| formula | symmetry | system | theory | result | expt. |
|---|---|---|---|---|---|
| 2H-GaP | - | - | GW (G0W0@LDA) | calculated VBM–CBM gap 1.95 eV | GaP (wurtzite, P63mc): band gap = 2.13 eV (nanostructure, 4 K) |
| Sc₆Fe₁₆Ge₇ | Fm3̄m, no. 225 | - | PBE | largest local magnetic moment (spin contribution) 1.370 Bohr magnetons | - |
| In₂GaAlP₄ | P4̄m2, no. 115 | +0.5% biaxial strain in the (001) plane | r2SCAN | hole conductivity effective mass (directional harmonic mean) 0.243 mₑ; strain energy 0.376 meV atom⁻¹; average in-plane stress (tensile positive) 0.563 GPa | - |
| wurtzite-derived BeSiN₂ | - | - | r2SCAN | calculated minimum direct band gap 5.962 eV | - |